SrPd2As2 (space group I4/mmm) by PBEsol => calculated energy gap 0.00 eV; vs measured: band gap = 0 eV (a metal, no gap)
CsCdIBr2 (space group P4/mmm, #123) by PBE (remark: doubtful: the gap is so narrow that the bands may be inverted) => conduction-band effective mass 0.11 m_e